crystal, space group, case, expt., theory, remark, result
1T-tantalum disulphide, -, -, TaS2 (Fmm2): volume = 35.06 Å³/atom (diffraction), LDA, -, volume per atom 17.9 Å3/atom
In2GaAlSb4, "R3m, rhombohedral", uniaxial [11-20] strain of -1%, -, PBE, -, lattice parameter c 44.66 angstrom; crystallographic density D_x 5.100 g/cm^3; mean NN distance 2.737 angstrom; minimum first-shell coordination distance d_min of Sb 2.692 angstrom; distance from Sb to its farthest first-shell neighbor 2.870 angstrom
SnGe, F-43m, -0.5% biaxial strain in the (110) plane, -, PET-OMat-S (machine-learned potential), -, ΔE vs. the undeformed cell 0.444 meV per atom; average in-plane stress (tensile positive) -0.482 GPa
2H-CuInO2, P63/mmc, -, CuInO2 (R-3m): volume = 13.60 Å³/atom (diffraction), PW91, -, volume per atom 14.4 Å3/atom
tin(II) oxide (SnO), "Pmn21, orthorhombic", [001]–[100] shear strain: +5.4%, -, PBE+D3(BJ), without LO-TO splitting, maximum zone-center phonon frequency (no LO-TO splitting) 463 cm⁻¹
Hf3Si3N8, P-6, -, -, r2SCAN, doubtful: it includes the strain energy of another functional's geometry, enthalpy of formation -1.39 eV/atom
TiNbCN, "Cm, monoclinic", -, -, PBE, -, N(E) within ~0.4 eV of E_F 0.344 states/eV per atom
FePd2Pt, "Pmmm, orthorhombic", uniaxial [010] strain of -0.8%, -, PBEsol, -, unit cell dimension a 2.709 angstrom; lattice parameter b 3.796 angstrom; lattice parameter c 5.471 angstrom; crystallographic density D_x 13.69 g/cm^3; mean NN distance 2.666 angstrom; minimum first-shell coordination distance d_min of Pt 2.709 angstrom
Bi2ScSbTe6, -, 2D sheet, -, PBE, doubtful, conduction band minimum below the vacuum level 4.57 eV
TlBi2, P6/mmm, -, -, r2SCAN, -, volume per atom 32.0 Å3/atom
ScNbCl8, "P2, monoclinic", -, -, LDA, doubtful, hole effective mass (harmonic mean over directions) 2.045 m_e
Hg2BrI, "I4mm, tetragonal", +1% equibiaxial strain in (110), -, r2SCAN, -, computed band-gap energy 2.12 eV
cubic perovskite lanthanum iron oxide, -, -, "LaFeO3 (Pnma): ordered moment = 4.4 μB (for Fe, 110 K, neutron powder diffraction)", PBEsol, doubtful, maximum local spin moment 2.243 μ_B
Mn3SnN, "P-4m2, tetragonal", -, -, LAK, -, computed band-gap energy 0.00 eV
MgAg2La, "Fm-3m, cubic", -, -, LDA, -, N(E) within ~0.2 eV of E_F 0.846 states/eV per atom; average electron speed at the Fermi level 4.299 10⁵ m/s
Sc3AlO6, "R-3, rhombohedral", -, -, r²SCAN0, -, computed minimum vertical band gap 7.268 eV
WSe3, P4/ncc, -, -, PBE+D3(BJ), -, enthalpy of formation -0.02 eV/atom
Ti5CoSb9, P4/n, -, -, PBE, -, enthalpy of formation -0.31 eV/atom
Cs2PbSnBr6, "P4/mmm, tetragonal", +1.2% equibiaxial strain in (110), -, PBE, -, unit cell dimension a 5.965 angstrom; lattice parameter c 12.06 angstrom; crystallographic density D_x 4.146 g/cm^3; mean NN distance 3.218 angstrom; minimum first-shell coordination distance d_min of Cs 4.169 angstrom; distance from Cs to its farthest first-shell neighbor 4.275 angstrom
Ta2MoN3, P-6m2, -, -, PBE, -, computed band-gap energy 0.00 eV
Ti2Sn2S7Se, -, "2D sheet, uniaxial strain ε_xx = +1.6%, x ∥ shortest lattice vector", -, PET-MAD-S 1.6 (machine-learned potential), -, ΔE vs. the undeformed cell 1.963 meV per atom; uniaxial stress as force per unit width (positive for tension) 1.045 N/m
Hf2ZrNbN4, "Cmmm, orthorhombic", -, -, PET-OMAD-S (machine-learned potential), -, volume per atom 11.2 Å3/atom
hafnium titanate (HfTiO4), "P-4m2, tetragonal", -, -, LAK, -, computed minimum vertical band gap 3.046 eV
TaZnB4, "Pmmm, orthorhombic", in the TaAlB4 lattice, -, r²SCAN+SOC, -, computed band-gap energy 0.00 eV